Ca1 Cu1 In2 (Cmcm) was studied in DFT (r2SCAN), where its total magnetic moment per atom equals 0.00 μB/atom. L12 Pd₃Sn (Pm3̄m) was studied in DFT-PBEsol, where its calculated density equals 11.59 g/cm^3, its energy above the convex hull of competing phases equals -60 meV atom⁻¹ and its total DOS at the Fermi energy equals 0.22 per eV per atom. Within DFT-PBEsol, the Nb₂AlC MAX phase(101̄0) surface is found to have a surface energy γ of 2.36 J/m^2. Within HSE06+D3, Ag1 Cd2 Ga1 Se4 (Cm) is found to have a total magnetic moment per atom of 0.00 μB/atom. zinc oxysulfate (C2/c) was studied in a hybrid's calculation of manganese's light (HSE06 ΔSCF on r2SCAN+U's structure, scaled to measurement), where its E_em(Mn²⁺) equals 1.645 eV. the ordered ZnGe₀.₅Si₀.₅As₂(100) surface (I4̄) was studied in r2SCAN+rVV10, where its surface energy γ equals 0.99 J/m^2. Within r2SCAN+U, Mo31O45(SeO3) (R3) is found to have a V/N of 12.1 Å³/atom. Within DFT (r2SCAN), N6 Ta3 Y1 (Pnma) is found to have a formation energy from the elements of -1.41 eV per atom.